* Ta3SbO10 in Pm, +0.75% uniaxial strain along [010]: DFT (PBE) energy relative to the unstrained cell 1.351 meV/atom, uniaxial stress, positive in tension 4.481 GPa
* Ti2GeSi3 in C2: DFT (PBEsol) shortest distance from Ge to its first shell of neighbours 2.551 Å, longest distance from Ge to its first shell of neighbours 2.793 Å
* WN in P63/mmc: PET-OMat-S (machine-learned potential) (remark: without LO-TO splitting) highest zone-center phonon 547 cm⁻¹
* InGaAl2N4 in Cm, -1.2% uniaxial strain along [010]: DFT (PBEsol) energy relative to the unstrained cell 1.434 meV/atom, uniaxial stress, positive in tension -3.147 GPa
* Pb2BiTaO6 in P4/mmm, at 9 GPa: DFT (PBEsol) density of states within about 0.2 eV of the Fermi level 0.214 states/eV per atom
* Fe3Cu3Sn2 in P-6m2: PW91 magnetic moment 0.86 μB per atom
* InGa3Te4 in P3m1: DFT-LDA (remark: doubtful: it includes the strain energy of another functional's geometry) formation energy -0.29 eV per atom
* zinc-blende ZnS, +2% uniaxial strain along [111], other dimensions held: DFT (PBEsol) (remark: without LO-TO splitting) highest zone-center phonon 272 cm⁻¹; vs experimental value: unstrained ZnS (F-43m): highest zone-centre phonon = 277 cm⁻¹ (Raman scattering at room temperature)
* δ-AuSn: CHGNet 0.3.0 (machine-learned potential) lowest optical phonon at the zone centre (negative if imaginary) 13.44 cm⁻¹
* HfNb2CN2 in P3m1, -2% biaxial strain in the (11-20) plane: DFT (PBEsol) volume 10.7 Å³ per atom
* SrAsFeMnO6 in R3: DFT (PBE) magnetic moment 0.20 μB per atom
* MgZnO2 in Cm: SevenNet-l3i5 (machine-learned potential) shear modulus (Hill average) 41.64 GPa, Young's modulus (Hill average) 111.9 GPa, Poisson's ratio (Hill average) 0.344, longitudinal speed of sound in a polycrystal 6.535 km/s, transverse speed of sound in a polycrystal 3.187 km/s, elastic Debye temperature 461.5 K